Computed values

crystal & symmetry & case & theory & remark & result & expt. \\
\hline
BiSnCuTe & #160 & - & vdW-DF-cx & doubtful: it includes the strain energy of another functional's geometry & E$_{f}$ 0.0 eV/atom & - \\
cesium zirconium chloride & #164 & - & DFT-LDA & - & volume per atom 27 Å3/atom & Cs2ZrCl6 (Fm-3m): volume = 31.50 Å³/atom (diffraction) \\
ordered Si$_{0.5}$Ge$_{0.5}$ & #166 & (11$\bar{2}$0) in-plane biaxial strain of +3% & r²SCAN & - & strain energy E$_{s}$ 22.54 meV per atom; mean in-plane stress (negative in compression) 5.371 GPa & - \\
rock-salt MgSe & Fm-3m & +5.4% shear strain between [110] and [001] & HSE & - & theoretical lowest direct bandgap 3.291 eV; strain energy E$_{s}$ 8.645 meV per atom; shear stress 2.533 GPa & unstrained MgSe (zinc blende, F-43m): band gap = 4.05 eV (300 K) \\
In$_{3}$Ru & #136 & (110) in-plane biaxial strain of +2.4% & r²SCAN & - & lowest optical phonon frequency at Γ (imaginary shown as negative) 45.39 cm⁻¹; mean phonon thermal conductivity κ$_{ph}$ at a temperature of 300 K 3.183 W/mK; lattice thermal conductivity perpendicular to the c axis at room temperature 3.337 W/mK; phonon thermal conductivity along the c-axis at room temperature 2.875 W/mK; isotropic average of the lattice thermal conductivity tensor at room temperature in the absence of isotopic disorder 3.193 W/mK & unstrained In3Ru (P42/mnm): thermal conductivity = 2 W/(m K) (polycrystal, 290 K, steady state); unstrained In3Ru (P42/mnm): thermal conductivity = 5.5 W/(m K) (300 K, less the electrons' part, lattice part) \\
potassium hexafluoroiodate & #148 & - & GGA-PBEsol & doubtful: two programs disagree under PBEsol & speed of sound (longitudinal, polycrystalline) 2.377 km/s; polycrystalline shear wave velocity 1.277 km/s; elastic Debye temperature θ$_{D}$ 166.9 K & - \\
TaTlCs$_{2}$Se$_{4}$ & #121 & - & r²SCAN & - & mass density 5.309 g cm⁻³; average distance from each atom to its closest neighbor 2.801 Å; lattice parameter along the a axis 8.710 Å; lattice constant c 7.975 Å; avg. NN distance at the Cs site (4 neighbors) 3.599 Å & - \\
Sn2AsSe & R-3m & - & GGA-PBEsol & - & lowest optical phonon frequency at Γ (imaginary shown as negative) 57.39 cm⁻¹ & - \\
ordered Sc$_{0.5}$In$_{0.5}$N & #141 & - & vdW-DF-cx & - & theoretical lowest direct bandgap 1.614 eV & - \\
CsRbLi2Hg2Se4 & Cmm2 & on the lattice of CsRbLi2Hg2Te4 & evGW0@PBEsol & - & theoretical energy gap 3.3 eV & - \\
Ga$_{3}$AgSc$_{2}$ & #156 & - & r2SCAN+SOC & - & electronic density of states near the Fermi level (within about 0.2 eV) 0.248 states/eV per atom & - \\
AgAu$_{5}$ & #123 & - & GGA-PBEsol & - & E$_{f}$ 0.0 eV/atom & - \\
CoBiS & Pmn21 & - & HSE & - & G$_{H}$ 75.23 GPa; VRH Young's modulus 182.2 GPa; ν$_{H}$ 0.211; speed of sound (longitudinal, polycrystalline) 4.729 km/s; polycrystalline shear wave velocity 2.862 km/s; elastic Debye temperature θ$_{D}$ 358.8 K & - \\
AgPd$_{2}$Sc & #123 & - & HISS & - & electronic density of states near the Fermi level (within about 0.2 eV) 0.200 states/eV per atom; Fermi velocity averaged over the Fermi surface 4.201 10⁵ m/s & - \\
AuN2Te & #2 & - & HSE06+D3(BJ) & - & bulk elastic modulus 11 GPa & - \\
CaLiSb & I4/mmm & - & GGA-PBEsol & - & volume per atom 25 Å3/atom & - \\
NaGeP & #186 & - & GGA-PBEsol & - & isotropically averaged refractive index n(λ → ∞) 3.276 & - \\
Ca2SnGeS4 & P2/m & - & HSE & - & theoretical energy gap 1.8 eV & - \\
3R-tantalum disulfide & - & - & r2SCAN+D3(BJ) & - & volume per atom 19 Å3/atom & TaS2 (Fmm2): volume = 35.06 Å³/atom (diffraction) \\
ZnCd$_{4}$STe$_{4}$ & #160 & - & ωB97X & doubtful: the k-mesh, or the interpolation on it, may be too coarse & theoretical lowest direct bandgap 7.006 eV & - \\
ordered Mg$_{0.5}$Zn$_{1.5}$Pd & #191 & - & HISS & without LO-TO splitting & highest Γ-point phonon frequency 281 cm⁻¹ & - \\
Al$_{4}$Cu$_{2}$Ni & #139 & - & MS1 & - & volume per atom 14 Å3/atom & - \\
AuZrSrLi & #216 & - & GGA-PBEsol & - & E$_{f}$ 0.0 eV/atom & - \\
rhombohedral double perovskite BiBa$_{2}$SbO$_{6}$ & - & - & MACE-MPA-0 (machine-learned potential) & doubtful: the cell and its end members may not have kept one structure & mixing enthalpy with respect to R$\bar{3}$ BaBiO$_{3}$ and R$\bar{3}$ BaSbO$_{3}$ -122.4 meV per atom & - \\